Calculated properties

* HfS (P63/mmc): HSE06 calculated energy gap 0.00 eV
* OsYGe$_3$ (#107): rev-vdW-DF2 calculated energy gap 0.00 eV
* AgBa$_2$LiP$_2$ (#187): PBE0-1/3 calculated energy gap 2.24 eV
* Pt$_3$Ru$_6$NbTa$_2$ (#12): r2SCAN+rVV10+SOC calculated energy gap 0.00 eV
* Zn$_4$Mg$_3$S$_5$Se$_2$ (#160): HSE06 calculated energy gap 2.99 eV
* stannite-type InZn$_2$CuS$_4$, ε_[110] = +0.8%, uniaxial: HSE06 calculated energy gap 2.04 eV
* TiAl3-type InPd$_3$, -1% (110) biaxial strain: PBEsol calculated energy gap 0.00 eV
* Sn$_2$Pb$_3$Se$_2$Te$_3$ (#160): HSE06 calculated energy gap 0.47 eV
* Mg2ScWO6 (C2/m): HSE12+SOC calculated energy gap 0.00 eV
* ordered CsAuTe$_{0.5}$Se$_{2.5}$ (#5): HSE06 calculated energy gap 1.85 eV
* Fr2K2OBr2 (I4/mmm), on the lattice of Fr2K2OI2: PBE0-1/3 calculated energy gap 3.46 eV
* HgLaMg$_2$P$_3$ (#194), ε_[11$\bar{2}$0] = +2.4%, uniaxial: HSE06 calculated energy gap 0.45 eV
* AsSeBr (#11), using the AsSeCl cell parameters: rev-vdW-DF2 calculated energy gap 1.00 eV
* Mo$_2$P$_3$ (#187), +1.5% (0001) biaxial strain: HSE06 calculated energy gap 0.00 eV
* ordered Cs$_{0.5}$K$_{0.5}$SbS$_{0.5}$Se$_{1.5}$ (#1), under biaxial strain of -2.25% in the (001) plane, other dimensions fixed: r2SCAN+D3(BJ)-ATM calculated energy gap 1.80 eV
* pyrophyllite dehydroxylate (Al$_2$Si$_4$O$_{11}$), under biaxial strain of +2.25% in the (001) plane, other dimensions fixed: GW (G0W0@PBEsol) calculated energy gap 7.07 eV
* ilmenite-type magnesium metagermanate (#148): rev-vdW-DF2 calculated energy gap 4.19 eV [measured: MgGeO3 (Pbca): optical gap 5.68 eV (polycrystal, 295 K, diffuse reflectance)]
* ordered In$_{0.25}$Al$_{0.75}$P$_{0.5}$Sb$_{0.5}$ (#8), -2% (001) biaxial strain: vdW-DF3-opt2 calculated energy gap 0.77 eV
* Ag$_3$NiMg$_2$ (#166), using the Mg$_2$NiCu$_3$ cell parameters: HSE06 calculated energy gap 0.00 eV
* ZrInAgTe$_3$ (#11): AM05 (remark: doubtful: the gap is so narrow that the bands may be crossed or inverted) calculated energy gap 0.11 eV
* Au$_3$Cs$_3$P$_2$ (#166), +2.25% uniaxial deformation along [11$\bar{2}$0], cell otherwise fixed: DD-PBE0 calculated energy gap 1.99 eV
* GaIr$_2$Sc$_3$ (#123): HISS calculated energy gap 0.00 eV
* ScTiMn4 (F-43m), -2% biaxial strain in the (111) plane: WC calculated energy gap 0.00 eV
* ordered Ga$_{0.75}$Al$_{0.25}$P$_{0.25}$As$_{0.75}$ (#156), +1% (0001) biaxial strain: HSE06 calculated energy gap 1.47 eV
* SnTaSSe$_3$ (#156): HISS+SOC calculated energy gap 0.00 eV
* Sc3Zr (I4/mmm): HSE06 calculated energy gap 0.00 eV
* Cs$_2$GeF$_4$Br$_2$ (#139): r2SCAN calculated energy gap 4.49 eV
* AuGeBi (#156): v2-sregTM calculated energy gap 0.00 eV
* Al$_2$ZnV (#119): HISS calculated energy gap 0.00 eV
* ordered Hf$_{0.5}$Ti$_{0.5}$Sn (#123): HISS calculated energy gap 0.00 eV
* RhAgCs$_2$Cl$_6$ (#164), under biaxial strain of +2% in the (10$\bar{1}$0) plane, other dimensions fixed: PBEsol calculated energy gap 1.42 eV
* ordered AgBr$_{0.5}$I$_{0.5}$ (#101): HSE06+D3(BJ) (remark: doubtful: it relaxed to a cell whose proportions differ from the given one's by over 8%) calculated energy gap 3.01 eV